First-principles data

Compound; Symmetry; System; Theory; Remark; Result; measured
FeCoSn4; I422; -; PBEsol+SOC; -; "near-Fermi-level density of states (DOS, window half-width ≈ 0.2 eV) 0.739 states/eV per atom; largest local spin magnetic moment μ_spin 1.167 μB; max. abs. orbital moment on a single atom 0.070 μB"; -
Mg2HgZnS4; R3m; cell parameters taken from Cd2HgZnS4; DFT (PBEsol); -; calculated E_gap 0.91 eV; -
Nb15Mn; Cmmm; -; r2SCAN meta-GGA; -; V/N 17.5 Å³ per atom; -
SrMoS3; Pm-3m; at 4.5 GPa; HSE03; -; V/N 20.3 Å³ per atom; -
Xe; P63/mmc; -; DFT-LDA; -; V/N 50.0 Å³ per atom; -
GdCoPb5; P4/mmm; -; DFT (PBEsol); -; heat of formation -0.07 eV/atom; -
GaInAl2N4; C2/m; on the lattice of ScInAl2N4; DFT (PBEsol); -; B_0 188 GPa; -
AmO2; P42/mnm; -; DFT (PBEsol); -; V/N 14.6 Å³ per atom; AmO2 (Fm-3m): volume 12.95 Å³/atom (diffraction)
TaCo6Ti5; Cmmm; at 10 GPa; DFT-LDA; doubtful; magnetic moment 0.00 μB per atom; -
AgInTe2; Amm2; -; MACE-MPA-0 (machine-learned potential); -; "polycrystalline shear wave velocity 1.170 km/s; Debye temperature Θ_D from the average sound velocity 120.2 K"; "AgInTe2 (I-42d): Debye temperature 156 K (calorimetric, low-temperature heat capacity); AgInTe2 (diamond-like, I-42d): transverse speed of sound 1.516 km/s (ceramic, ultrasonic resonance interference)"
Na2PtC6N6; P-31m; under biaxial strain of +1.5% in the (0001) plane; PET-OMAD-S (machine-learned potential); -; V/N 17.6 Å³ per atom; -
Ti2SnS6; P-3m1; -; r2SCAN+rVV10; -; hole conductivity effective mass (directional harmonic mean) 0.267 m_0; -
Fe3Co2PdNi6; Pm; -; PET-OMat-S (machine-learned potential); -; heat of formation -0.02 eV/atom; -
CoPtPdCu; F-43m; -; EAM (force field); -; V/N 12.7 Å³ per atom; -
C4H8N2O2Se; P-1; P = 3 GPa; HSE06+D3; -; "calculated direct gap E_g,dir 3.305 eV; hole conductivity effective mass (directional harmonic mean) 2.717 m_0"; -
NbOBr3; Aem2; cell parameters taken from VOBr3; rev-vdW-DF2; -; CBM effective mass 5.57 m_0; -
LaRuPtSi2; P4/nmm; -; r2SCAN meta-GGA; -; "density 9.116 g/cm3; average distance from each atom to its closest neighbor 2.592 angstrom; cell parameter a 4.293 angstrom; cell length c 9.709 angstrom; Ru-site bond length averaged over the 4 nearest neighbours 2.409 angstrom"; -
LuAlTa2N4O2; Fmm2; -; MACE-MPA-0+D3(BJ) (machine-learned potential); without LO-TO splitting; highest Γ-point phonon frequency 948 cm⁻¹; -
La2TiZnAs2O2; P-4m2; -; PET-MAD-S 1.6 (machine-learned potential); -; V/N 19.1 Å³ per atom; -
Ag2TiGaO4; C2/m; -; DFT (PBEsol); -; V/N 12.1 Å³ per atom; -
Nb2Pd; Fmmm; -; PET-OMat-S (machine-learned potential); -; V/N 17.2 Å³ per atom; -
CoMnF6; R-3; -; r2SCAN meta-GGA; -; CBM effective mass 4.72 m_0; -
V4AlB5; Amm2; at 4.5 GPa; r2SCAN meta-GGA; -; "longest V–X distance (X = first-shell neighbor) 2.362 angstrom; (V − V_0)/V_0 -1.944 %"; -
Co8BC3; C2/m; AFM stacking of FM (010) layers; HSE06 hybrid DFT; -; "near-Fermi-level density of states (DOS, window half-width ≈ 0.4 eV) 0.201 states/eV per atom; near-E_F spin polarization -8.69 %; largest local spin magnetic moment μ_spin 1.631 μB"; -
SnReMoS6; P3m1; -; TPSS; -; magnetic moment 0.08 μB per atom; -
roquesite (CuInS2); -; P = 1.5 GPa; HSE06 hybrid DFT; -; calculated E_gap 1.39 eV; CuInS2 (I-42d) at ambient pressure: band gap 1.53 eV (bulk)
BaV5O8; P4/m; -; r2SCAN meta-GGA; -; calculated E_gap 0.00 eV; -
Li2CdSi; F-43m; -; WC; doubtful: the gap is so narrow that the bands may be crossed or inverted; calculated E_gap 0.02 eV; -
Sc2TaCo; Imm2; -; HSE06 hybrid DFT; -; V/N 18.2 Å³ per atom; -
B2Al6N4Sb3As; Cm; -; DFT (PBEsol); -; near-Fermi-level density of states (DOS, window half-width ≈ 0.4 eV) 0.196 states/eV per atom; -
In4Al3P6As; R3m; -; PET-OMat-S (machine-learned potential); -; V/N 24.3 Å³ per atom; -
K2MgZrSe3S; P1; -; r2SCAN meta-GGA; doubtful; CBM effective mass 0.58 m_0; -